formula & symmetry & functional & volume [Å^3/atom] & expt. \\
\hline
Co-Ni-Al compound Co5Ni3Al18 & Cm & r²SCAN & 13.6 & - \\
Co-Ir compound Co5Ir & C2/m & r²SCAN & 11.6 & - \\
Ge4Se9 & Pca21 & r²SCAN+D4 & 29.7 & volume = 28.94 Å³/atom (291 K, diffraction) \\
BiTiNbO6 (bismuth titanium niobium oxide) & P1 & r²SCAN+rVV10 & 13.3 & - \\
Ir-Cu compound IrCu3 & Pnma & r²SCAN & 12.3 & - \\
Ag2MgSnSe4 (silver magnesium tin selenide) & P-42m & r²SCAN & 27.4 & - \\
LiMnTiO4 (lithium manganese titanium oxide) & P4_322 & r²SCAN+U & 10.6 & - \\
Bi3Se2 (bismuth selenide) & R-3m & r²SCAN+rVV10 & 30.0 & - \\
Cu2PS4 & I-42m & r²SCAN & 19.5 & - \\
Cu2ZnSiS4 & Pmn21 & HSEsol & 17.7 & volume = 18.26 Å³/atom (296 K, diffraction) \\
Bi2Fe2In2O9 (bismuth iron indium oxide) & Pbam & r²SCAN+U & 14.6 & - \\
Sr3CdO4 (strontium cadmium oxide) & Pm-3m & HSE & 16.1 & - \\
FeBe3 & Pm-3m & r²SCAN & 8.5 & - \\
Ba4PbBi3O12 (barium lead bismuth oxide) & P-1 & r²SCAN & 16.4 & - \\
Mg2CdO3 (magnesium cadmium oxide) & P-3m1 & r²SCAN0 & 10.3 & - \\
Sc4AsS3 & I4/mmm & r²SCAN & 18.5 & - \\
BaYZn3GaO7 & P6_3mc & r²SCAN & 13.8 & - \\
KCu3Te3 (potassium copper telluride) & P2_1/m & HSE & 28.8 & - \\
GaSiO3 & P-31m & r²SCAN & 11.5 & - \\
rhodium diarsenide (RhAs2) & P2_1/c & HSE & 17.1 & - \\
WAl4 & Cmmm & r²SCAN & 17.7 & - \\
Hf-Ni-Rh compound Hf4NiRh & F-43m & r²SCAN & 18.6 & - \\
alpha-Si3N4 & P31c & r²SCAN & 10.4 & volume = 10.49 Å³/atom (diffraction) \\
SrMg2N2 (strontium magnesium nitride) & P-3m1 & r²SCAN & 14.3 & - \\